Computed values

[PBE+U] BiVO3 (No. 9): formation energy = -1.97 eV/atom
[PBE] Na3TiCl6 (P21/c): formation energy = -1.75 eV/atom
[PBE] B2 ZrOs: formation energy = -0.54 eV/atom
[r2SCAN] NbV6Ge4As2 (No. 191): formation energy = -0.44 eV/atom
[r2SCAN] NaP (sodium monophosphide) (No. 20): formation energy = -0.45 eV/atom
[r2SCAN+U] Mn7O6F2 (No. 8): formation energy = -2.05 eV/atom
[r2SCAN] ThCu2P2 (No. 62): formation energy = -0.90 eV/atom
[r2SCAN] LuCuBeS3 (Cmc21): formation energy = -1.35 eV/atom
[r2SCAN] Zr4IrBi2 (I4/mcm): formation energy = -0.64 eV/atom
[r2SCAN+rVV10] Y(OH)2F (P-1): formation energy = -2.66 eV/atom
[r2SCAN+rVV10] TlSrSe2 (R-3m), no spin: formation energy = -1.22 eV/atom
[r2SCAN] AgSc2AsTe2 (No. 164): formation energy = -1.09 eV/atom
[r2SCAN+rVV10] RbTaO3 (Pm-3m): formation energy = -2.90 eV/atom
[rev-vdW-DF2] NO3Cl (chlorine nitrate) (No. 4): formation energy = -0.19 eV/atom
[r2SCAN+rVV10] CuCl (copper(I) chloride) (No. 67): formation energy = -0.56 eV/atom; vs measured: CuCl (F-43m): formation enthalpy = -32.5 kcal/mol, or -0.705 eV/atom (298 K)
[r2SCAN] Na2MnGeS4 (No. 82): formation energy = -1.02 eV/atom
[r2SCAN+U] SrFe2O4 (P21/m): formation energy = -2.05 eV/atom
[r2SCAN+U] NaCrW2O8 (P2/c): formation energy = -2.28 eV/atom
[r2SCAN+rVV10] LiFeScSe3 (No. 182): formation energy = -1.29 eV/atom
[r2SCAN+rVV10] Mg(NO3)2·2H2O (No. 14): formation energy = -1.05 eV/atom; vs measured: formation enthalpy = -336.62 kcal/mol for Mg(NO3)2(H2O)2 (298 K)
[r2SCAN] Li2Ba2Ir2O9 (C2): formation energy = -1.70 eV/atom
[r2SCAN] CaAg (P63/mmc): formation energy = -0.21 eV/atom; vs measured: CaAg (alpha-TlI type, Cmcm): formation enthalpy = -56 kJ/mol (solution calorimetry)
[r2SCAN+rVV10] Ga2(NH2)F5 (No. 1): formation energy = -2.14 eV/atom
[r2SCAN] PbNi3S2 (No. 166): formation energy = -0.18 eV/atom